Calculated properties

Formula; Space group; Functional; Volume [A^3/atom]; expt.
Ca4CuAsS3; P63/mmc; r2SCANh; 22.1; -
MoTeS; Pnnm; r2SCAN+rVV10; 21.7; -
NaLa6Hf10Se6S20; C2/m; r2SCAN; 23.8; -
LaC2; I4/mcm; r2SCAN; 16.2; LaC2 (I4/mmm): volume 16.95 Å³/atom (diffraction)
Co5Pt7; Cm; r2SCAN; 13.8; -
TlLaO(CO3); P-6m2; PBEsol; 15.8; -
SnSi7; I-42m; r2SCAN+rVV10; 21.6; -
Cu2AlS3; Cc; r2SCAN; 18.1; -
Nb2MoO6(SO4)2; R-3; r2SCAN+rVV10; 12.8; -
B2AsP; P-4m2; r2SCAN+rVV10; 12.6; -
AgMo2O7; P-42_1m; r2SCAN+U; 18.8; -
BeF2; Cmcm; r2SCAN; 10.3; BeF2 (P6222): volume 12.43 Å³/atom (diffraction)